Calculated properties

| crystal | symmetry | case | method | remark | result | measured |
|---|---|---|---|---|---|---|
| S center in Al₄₈N₄₈ | - | - | VASP (PBEsol, Makov-Payne) | - | depth of E(+/−) -0.166 eV; defect photoionization energy 0.576 eV | - |
| ScTcRuSb | F-43m | - | DFT-r2SCAN | - | formation enthalpy -0.4 eV per atom | - |
| Y2ScNi2 | R-3 | - | DFT-r2SCAN | - | V/N 21 Å3/atom | - |
| CaRh2B2 | Fddd | (110) surface | DFT-r2SCAN | - | vacuum work function 4.5 eV | - |
| tetragonal SnO | I4₁/a, #88 | - | DFT-r2SCAN | - | calculated minimum vertical gap between the valence and conduction bands 2.09 eV | SnO (P4/nmm): smallest direct gap 2.5 eV |
| tetragonal TlAl₄P₃S₂ | P4̄m2, #115 | (001) surface plane | HSE06, with the vacuum from r2SCAN+rVV10 | - | IP (HSE06) 4.41 eV; HSE06 electron affinity of the most stable surface 2.07 eV | - |
| Ge: germanium with 2 O added and 1 Ge removed, in charge state −2, structure 58caa9 | - | - | Our DFT code (PBEsol) | - | energy difference ΔE with respect to the starting configuration -0.11 eV | - |
| tetragonal Eu₂O₂Te | I4/mmm, #139 | - | DFT-r2SCAN | - | mass density 7.27 g/cm^3; E_compound − E_competing phases 5 meV/atom; cohesive energy 5.15 eV per atom; density of states at the Fermi level 1.03 per eV per atom | - |
| Ca3Zr2Nb2N8 | C2 | - | DFT-HSE06 | - | calculated band gap E_g 2.2 eV | - |
| tetragonal VSb₂ | I4/mcm, #140 | (101) surface plane | DFT-PBE | - | γ_surf 0.6 J/m2 | - |
| CdPbAs4P10 | Pnma | - | DFT-HSE06 | - | calculated band gap E_g 2.0 eV | - |
| Sn in Cu at 370 °C and −1.5 GPa | - | - | PBEsol barriers and modes in the five-frequency model | positive pressure is hydrostatic tension | log10 of the solute diffusion coefficient in cm²/s -16.61 | - |
| cubic HfNF | P2₁3, #198 | - | DFT-r2SCAN | - | net magnetization 0.0 μB/atom | - |
| orthorhombic MgZnO₂ | Pmmn, #59 | - | DFT-HSE06 | - | calculated minimum vertical gap between the valence and conduction bands 4.78 eV | MgZnO2 (alloy, P63mc): band gap 4.5 eV (film) |
| orthorhombic CsLaCdSe₃ | Cmcm, #63 | V_Cd×, Cd-rich chemical potentials | r2SCAN+rVV10 | - | defect formation enthalpy ΔH_f 2.9 eV | - |
| tetragonal CsZrRh₅As₂ | P4/mmm, #123 | - | DFT-PBE | - | mass density 7.99 g/cm^3; E_compound − E_competing phases 34 meV/atom; cohesive energy 5.23 eV per atom; density of states at the Fermi level 0.65 per eV per atom | - |
| Si: the Si(001) surface with 6 O added, structure 6d1ec9 | - | - | DFT-r2SCAN | - | energy difference ΔE with respect to the starting configuration -8.18 eV | - |
| orthorhombic Nb₂Sn₅ | F222, #22 | - | r2SCAN+rVV10 | - | V/N 23 Å3/atom | - |
| tetragonal SrRhGa | P4/nmm, #129 | - | DFT-r2SCAN | - | net magnetization 0.0 μB/atom | - |
| solid solution of 15 mol% GaP in GaAs, Mg-doped at a level of 10^19.24 cm⁻³, grown under hydrogen (10^−2 bar, 1000 °C, anion share 0.8) and thermally annealed at 500 °C | - | - | Our DFT code (r2SCAN) | in holes, at the solubility limit | base-10 logarithm of the doping limit per cm³ 19.63 | - |
| crystal of SnSe grown under hydrogen at 10^0 bar, anion share 1 and a temperature of 500 °C, with lithium doping of 10^19 per cm³ | - | - | VASP (PBEsol) | - | log10 p (cm^-3) 20.11; thermal ionisation energy of the acceptor 0.00087 eV; decimal logarithm of the solubility in atoms per cubic centimetre 20.44; chemical-potential supersaturation -0.311 eV | - |
| tetragonal AcPaO₄ | I4₁/a, #88 | - | r2SCAN, with faces that PET-OMat relaxed and DFT didn't | - | E_f of a 5 nm particle (ML-relaxed slabs, no DFT relaxation) -3.822 eV per atom | - |
| hexagonal SrNi₃Zn₂ | P6/mmm, #191 | - | DFT-r2SCAN | - | formation enthalpy -0.2 eV per atom | - |
| tetragonal Hf₂P₃S | P4/nmm, #129 | - | r2SCAN+rVV10 | - | V/N 16 Å3/atom | - |